DFT results

SCAN gives GaTb4SbS9 (Aea2) a formation energy per atom of -1.8 eV per atom.
vdW-DF-cx gives chiolite (Al3Na5F14) a lattice parameter a of 7.049 Å and a c-axis lattice parameter of 10.538 Å. As measured, it has a = 7.01, c = 10.41 Å (chiolite).
PET-OMATPES (a learned potential that was trained on r2SCAN), at its own relaxed structure and not DFT's gives B19 PtMo a V/N of 15 Å^3/atom.
revPBE+D3 gives ErVO4 (I41/amd) a lattice parameter a of 7.088 Å and a c-axis lattice parameter of 6.265 Å. Experiment gives ErVO4 (I41/amd) a = 7.101, c = 6.274 Å (X-ray powder diffraction).
RPBE predicts that rock salt MgS (Fm-3m) has a lattice parameter a of 5.281 Å. When it is measured, a = 5.203 Å (diffraction).
hybrid DFT (HSE06) predicts that Cr2N (P-31m) has a net magnetic moment μ of 0.1 μ_B/atom.
BLYP predicts that Nb2Co4O9 (P-3c1) has a V/N of 11 Å^3/atom. Measurements on it find a volume of 10.96 Å³/atom (diffraction).
hybrid DFT (HSE06) gives weissbergite (TlSbS2) (remark: it relaxed far from the starting structure) a V/N of 30 Å^3/atom. In experiments on it, the volume is 26.66 Å³/atom (diffraction).
DFT-PBEsol gives Gd3Ga5O12 (Ia-3d) a lattice parameter a of 12.358 Å. When it is measured, a = 12.376 Å (garnet, flux grown).
r2SCAN+D3 gives L10 RhTi (remark: in its own antiferromagnetic order) a net magnetic moment μ of 0.0 μ_B/atom.
rev-vdW-DF2 predicts that O'3-NiNaO2 (C2/m) has a calculated energy gap of 0.0 eV.
optB86b-vdW gives RbOs2O6 (Fd-3m) a longitudinal wave velocity vl of 5.90 km s⁻¹, a shear-wave speed of 3.43 km s⁻¹ and a TD of 464 K. Experiment gives RbOs2O6 (Fd-3m) a Debye temperature of 186 K (β-pyrochlore).
RPBE predicts that hexagonal CrH (P63/mmc) has an elastic constant C33 of 448 GPa, an elastic constant C44 of 182 GPa and an elastic constant C66 of 128 GPa.
MS2 gives zinc blende CdSe a formation energy per atom of -0.6 eV per atom. Measurements on CdSe (P63mc) find a formation enthalpy of -143 kJ/mol (298 K, experimental value quoted from handbooks).
vdW-DF-cx predicts that Gd5Si3 (P6_3/mcm) has a net magnetic moment μ of 4.6 μ_B/atom.
rVV10 predicts that B2 AlIr has a V/N of 14 Å^3/atom.
r2SCANh gives KI (Fm-3m) a formation energy per atom of -1.7 eV per atom. As measured, it has a formation enthalpy of -327.9 kJ/mol, or -1.699 eV/atom (298 K).
vdW-DF3-opt2 predicts that filled skutterudite Fe4PrP12 has a V/N of 14 Å^3/atom. Experiment gives it a volume of 14.03 Å³/atom (diffraction).
DFT (r2SCAN) predicts that rutile-type NiF2 has a B0 of 127 GPa. Experiment gives it a bulk modulus of 120.71 GPa (rutile, 300 K, adiabatic, Hill average from single-crystal elastic constants, ultrasonic pulse).
r2SCANh gives aragonite-type BaCO3 a V/N of 15 Å^3/atom. Measurements on it find a volume of 15.22 Å³/atom (diffraction).
r2SCAN, corrected for spin-orbit coupling predicts that BiAgCs2Br6 (Fm-3m) has a formation energy per atom of -1.3 eV per atom.
revTPSS predicts that FeTe2O5Br (P2_1/c) has a V/N of 17 Å^3/atom. Measurements on it find a volume of 16.67 Å³/atom (291 K, diffraction).
HSE06+D3 gives orthorhombic Ba2SiO4 (Pnma) a calculated energy gap of 6.5 eV.
DFT-PBE predicts that marcasite-type RuSb2 (Pnnm) has a longitudinal wave velocity vl of 5.01 km s⁻¹, a shear-wave speed of 2.98 km s⁻¹ and a TD of 347 K. When RuSb2 (Pnnm) is measured, the Debye temperature is 359 K (single crystal, calorimetric, specific heat).